First-principles data

| Crystal | Space group | Theory | Remark | ω_max(Γ) [cm^-1] | measured |
|---|---|---|---|---|---|
| TaCu3Te2Se2 | Cmm2 | r2SCAN+rVV10 | without LO-TO splitting | 275 | - |
| BaSF6 | C2 | r2SCAN | without LO-TO splitting | 755 | - |
| Rb3Sn2S2O8Cl3 | C2/m | r2SCAN | without LO-TO splitting | 1241 | - |
| ZnAg2Ba2O2Se2 | Cmce | r2SCAN | has imaginary modes; without LO-TO splitting | 596 | - |
| Ba2AgCuS2F2 | P-4m2 | r2SCAN | has imaginary modes; without LO-TO splitting | 294 | - |
| α-LAH | - | r2SCAN | without LO-TO splitting | 1920 | highest zone-centre phonon 1829 cm⁻¹ (alpha, monoclinic, powder, 300 K, Raman spectroscopy) |
| Cu2CaO3 | Pmmn | r2SCAN | without LO-TO splitting | 648 | - |
| gadolinium pyrogermanate | P41212 | r2SCAN | without LO-TO splitting | 875 | - |
| barium zinc pyrophosphate | P-1 | r2SCAN | without LO-TO splitting | 1221 | - |
| CrLiRbO4 | P63 | r2SCAN | without LO-TO splitting | 991 | - |
| FePS | P21/c | r2SCAN | without LO-TO splitting | 482 | - |
| Zn7CaO8 | P3m1 | r2SCAN | without LO-TO splitting | 558 | - |